Simulation summary

Calculations on Na3LuF6 [R3] with r2SCAN yield a magnetic moment of 0.00 μB per atom.
Calculations on Y2HS2 [P63/mmc] with r2SCAN+rVV10 yield a magnetic moment of 0.00 μB per atom.
With r2SCAN, we obtain for SrYPt2As2 [P63/mmc] a magnetic moment of 0.00 μB per atom.
With HSE06, we obtain for Cs2CdO2 [Ibam] a magnetic moment of 0.00 μB per atom.
With r2SCAN+rVV10, we obtain for β-Ga2Se3 [Cc] a magnetic moment of 0.00 μB per atom.
With r2SCAN, we obtain for InSnTe2 [I41/amd] a magnetic moment of 0.00 μB per atom.
Calculations on Fe3GaTe2 [P63/mmc] with r2SCAN+rVV10 (remark: the magnetic order is undecided) yield a magnetic moment of 1.20 μB per atom. In the lab, it shows a saturation moment per atom of 0.8403 μB (single crystal, 3 K, vibrating sample magnetometry).
With HSE06, we obtain for ordered Sr0.5Ca0.5O [I41/amd] a magnetic moment of 0.00 μB per atom.
Calculations on Li2ScRhSi2 [P-1] with r2SCAN yield a magnetic moment of 0.00 μB per atom.
With r2SCAN+rVV10, we obtain for CaInBrCl2 [Cmcm] a magnetic moment of 0.00 μB per atom.
Calculations on ScIrSi [Pnma] with r2SCAN yield a magnetic moment of 0.00 μB per atom.
With r2SCAN, we obtain for Mg3GaN [Pm-3m] a magnetic moment of 0.00 μB per atom.